Computed values

- K₂CaHfS₄ (space group P2/m, No. 10): optB86b-vdW (remark: without LO-TO splitting) ω_max(Γ) 311 cm⁻¹
- hexagonal diamond Sn (space group P63/mmc), -1% biaxial strain in the (0001) plane: DFT-PBEsol (remark: without LO-TO splitting) ω_max(Γ) 194 cm⁻¹; vs experiment: unstrained Sn (β-Sn, I41/amd): highest zone-centre phonon 132.5 cm⁻¹ (Γ5 mode, neutron scattering)
- AgAl₇ (space group P4/mmm, No. 123): hybrid DFT (HSE06) (remark: without LO-TO splitting) ω_max(Γ) 310 cm⁻¹
- Ti₂HgCl₄ (space group C2/m, No. 12), at p = 0.5 GPa: rVV10 (remark: without LO-TO splitting) ω_max(Γ) 383 cm⁻¹
- Ti2CAs (space group R3m): PET-MAD-S 1.6 (machine-learned potential) (remark: without LO-TO splitting) ω_max(Γ) 574 cm⁻¹
- alpha-FeSi₂, under biaxial strain of -1.6% in the (001) plane: DFT-PBEsol (remark: without LO-TO splitting) ω_max(Γ) 554 cm⁻¹
- Sr₂LaBiO₆ (space group R3̄, No. 148): DFT-PBEsol (remark: without LO-TO splitting) ω_max(Γ) 620 cm⁻¹
- TiCu₅ (space group F4̄3m, No. 216): DFT-PBEsol (remark: without LO-TO splitting) ω_max(Γ) 402 cm⁻¹
- VGe₂ (space group I4/mmm, No. 139), +1.8% [001]/[110] shear strain: PET-MAD-S 1.6 (machine-learned potential) (remark: without LO-TO splitting) ω_max(Γ) 252 cm⁻¹
- ZnSe (space group Fm3̄m, No. 225), under biaxial strain of +3% in the (001) plane, other dimensions fixed: HSE03 (remark: without LO-TO splitting) ω_max(Γ) 50 cm⁻¹; vs experiment: unstrained ZnSe (zinc blende, F-43m): highest zone-centre phonon 205 cm⁻¹ (powder, 300 K, Raman scattering)
- BaZnGe (space group P6₃/mmc, No. 194), under biaxial strain of +1.6% in the (0001) plane: HSEsol (remark: without LO-TO splitting) ω_max(Γ) 187 cm⁻¹
- Tl₃Ga₃SeS₂Te₃ (space group P1, No. 1), at p = 3 GPa: r2SCAN+D3(BJ) (remark: without LO-TO splitting) ω_max(Γ) 337 cm⁻¹